Simulation summary

With DFT-HSE06, we obtain for alpha-GeTe (R3m) a computed E_gap of 0.73 eV. Experimentally, it has an optical gap of 0.8 eV (crystalline, approximate absorption edge, probably Burstein-shifted above the true gap). With DFT-HSE06, we obtain for LiGeBO4 (I-4) a computed E_gap of 6.79 eV. Calculations on Na2Ca3Si3O10 (C2/c) with PBE0 yield a computed E_gap of 6.93 eV. Calculations on ZrCuSiAs-type LaZnAsO (P4/nmm) with DFT-HSE06 yield a computed E_gap of 1.31 eV. When LaZnAsO (P4/nmm) is measured, the band gap is 1.5 eV (tetragonal ZrCuSiAs-type, quoted from earlier work). With r²SCANh, we obtain for Mg8Hg7CdSi16As32 (I-4) a computed E_gap of 1.66 eV. Calculations on MgZn2P2 (P-3m1) with DFT-HSE06 yield a computed E_gap of 1.26 eV. With r²SCAN+rVV10, we obtain for ordered ZnSe0.75S0.25 (#121) a computed E_gap of 2.03 eV. With DFT-HSE06, we obtain for LaPdSb2 (P4/nmm) a computed E_gap of 0.00 eV. With DFT-HSE06, we obtain for TcGaSi (#129) a computed E_gap of 1.10 eV. Calculations on ScHf3 (#194) with DFT-r2SCAN yield a computed E_gap of 0.00 eV. With DFT-HSE06, we obtain for B2CS (I-42d) a computed E_gap of 2.22 eV. With DFT-HSE06, we obtain for Li8Mg48Sc7GaO64 (#139) a computed E_gap of 6.10 eV. Calculations on kesterite Ag2ZnSnTe4 with DFT-HSE06 yield a computed E_gap of 0.85 eV. Calculations on kesterite copper zinc silicon selenide with DFT-HSE06 yield a computed E_gap of 1.98 eV. Experiment gives Cu2ZnSiSe4 (orthorhombic, wurtzite-derived, Pmn21) a band gap of 2.2 eV. Calculations on Hf2CS MAX phase with r²SCAN+rVV10 yield a computed E_gap of 0.00 eV. Calculations on LaAu (Cmcm) with r²SCAN+rVV10 yield a computed E_gap of 0.00 eV.